First-principles data

GAM run on In2SeS (space group R3m, No. 160) finished: hole effective mass m_h* harmonically averaged over directions = 0.302 m₀
LAK run on PbCl2 (space group P21/m), +1.5% biaxial strain in the (100) plane finished: strain energy = 1.270 meV/atom, mean in-plane stress σ_∥ (positive = tensile) = 0.468 GPa
HISS run on Hf2Mo2CN2 (space group Imm2, No. 44) finished: calculated band-gap energy = 0.00 eV
HSE06 run on ZnSe (zinc selenide) (space group Fm-3m, No. 225) (remark: doubtful: it includes the strain energy of another functional's geometry) finished: formation energy = -0.54 eV/atom [experimental value: ZnSe (F-43m): formation enthalpy -163 kJ/mol]
vdW-DF3-opt1 run on MgO2 (space group Immm) finished: calculated direct band gap = 2.791 eV [experimental value: MgO2 (Pa-3): optical gap 4.41 eV (nanostructure, UV-Vis absorption)]
HSE06 run on WInAl2 (space group I4/mmm, No. 139) finished: calculated band-gap energy = 0.00 eV
r2SCAN+D3(BJ)-ATM run on RbClF6 (space group R-3m, No. 166) finished: volume per atom = 15.4 Å³/atom
vdW-DF run on MgSc2Se (space group R-3m, No. 166) finished: density of electronic states g(E) within roughly 0.2 eV on either side of the Fermi level = 0.859 states/eV per atom, Fermi velocity averaged over the Fermi surface = 2.861 10⁵ m/s